Computed values

formula & space group & case & functional & remark & result & experimental value \\
\hline
In4PAs3 & Cm & - & GFN1-xTB (tight binding) & without LO-TO splitting & highest optical phonon frequency at Γ 325 cm^-1 & - \\
zinc-blende SiGe & - & -1% axial strain in the [111] direction & LDA & - & average volume per atom 20.4 Å3/atom & - \\
LuF3 & P-3m1, trigonal & external pressure of 4 GPa & r2SCAN+D4 & - & average volume per atom 12.7 Å3/atom & - \\
MnSiO3 & R3c, rhombohedral & external pressure of 2.5 GPa & rigid-ion Morse (force field) & - & average volume per atom 9.1 Å3/atom & MnSiO3 (P-1) at ambient pressure: volume = 11.60 Å³/atom (diffraction) \\
Zr3Sc & Pm-3m & on the lattice of CeZr3 & PBE & - & average nearest-neighbor distance 3.256 Å; Sc-site bond length averaged over the 12 nearest neighbours 3.256 Å & - \\
GeSiO4 & P21 & - & PBE & - & mass per unit volume 2.946 g/cc; average nearest-neighbor distance 1.673 Å; a-axis lattice constant 5.079 Å; b-axis lattice constant 5.116 Å; lattice constant c 7.144 Å; lattice angle β of the conventional cell 90.28 degrees & - \\
Ba2RuSnO6 & P4/mmm, tetragonal & +2% axial strain in the [100] direction & PW91 & - & theoretical band-gap energy 0.00 eV & - \\
ZnCd3Te4 & P-43m & -1.2% uniaxial strain along [110] & r2SCAN+D3(BJ) & - & theoretical band-gap energy 1.44 eV & - \\
Sn6C5Ge & P3m1, trigonal & - & rev-vdW-DF2 & doubtful & DOS within ~0.4 eV of E_F 0.195 states/eV per atom & - \\
wurtzite InN & - & -3.6% (11-20) biaxial strain, out-of-plane dimension fixed & GFN1-xTB (tight binding) & - & elastic strain energy 27.16 meV atom⁻¹; mean in-plane normal stress in the tension-positive convention -7.522 GPa & - \\
Ruddlesden–Popper Li2SrNb2O7 & I4/mmm, tetragonal & - & r2SCAN+rVV10 & - & enthalpy of formation -2.96 eV atom⁻¹ & - \\
AlSb & - & two-dimensional structure, ε_yy = +1.5%, other strain components zero, y in-plane and ⊥ shortest lattice vector & LDA (VWN) & - & DOS within ~0.2 eV of E_F 0.467 states/eV per atom & - \\
cubic SrNbO3 & - & (001) in-plane biaxial strain of -2.4% & PBEsol & - & average volume per atom 12.7 Å3/atom & unstrained SrNbO3 (Pnma): volume = 13.07 Å³/atom (diffraction) \\
Cu3TeS3Cl & R3m, rhombohedral & (11-20) in-plane biaxial strain of +0.5% & PBE & - & lowest Γ-point phonon frequency excluding acoustic modes (imaginary reported as negative) 54.39 cm^-1 & - \\
InBNAs & Pmm2, orthorhombic & - & LDA & - & average volume per atom 15.6 Å3/atom & - \\
MoSiO4 & Cmmm, orthorhombic & with the lattice vectors of MoGeO4 & LDA & - & DOS within ~0.4 eV of E_F 0.408 states/eV per atom; maximum spin magnetic moment on a single atom 0.586 Bohr magnetons & - \\
RuIn2 & Fddd, orthorhombic & - & r²SCAN & - & incompressibility 130 GPa & - \\
Zr4Si3Ge & P2/m, monoclinic & - & rev-vdW-DF2 & - & average volume per atom 18.7 Å3/atom & - \\
GaAlNSb & Pmm2, orthorhombic & - & MACE-MPA-0 (machine-learned potential) & doubtful: it relaxed to a cell whose proportions differ from the given one's by over 8% & average volume per atom 18.5 Å3/atom & - \\
beta-Cu2P2O7 & - & (100) in-plane biaxial strain of -1% & PBEsol & not the ground state & a-axis lattice constant 6.990 Å; b-axis lattice constant 8.044 Å; lattice constant c 4.541 Å; mass per unit volume 4.157 g/cc; average nearest-neighbor distance 1.601 Å; d_min(Cu–first shell) 1.905 Å & unstrained Cu2P2O7 (C2/c): density = 4.15 g/cm³ \\
AgScO2 & P4/mmm, tetragonal & - & PBE+D3(BJ) & - & enthalpy of formation -1.64 eV atom⁻¹ & - \\
TiO2(B) & - & (100) in-plane biaxial strain of +1.5% & PBEsol & - & average volume per atom 12.0 Å3/atom & unstrained TiO2 (P42/mnm): volume = 10.41 Å³/atom (diffraction) \\
Ga2CS & R3m & - & PET-MAD-S 1.6 (machine-learned potential) & without LO-TO splitting & highest optical phonon frequency at Γ 646 cm^-1 & - \\
NiAuSn8 & C222, orthorhombic & - & PBEsol & - & lowest Γ-point phonon frequency excluding acoustic modes (imaginary reported as negative) 42.27 cm^-1 & - \\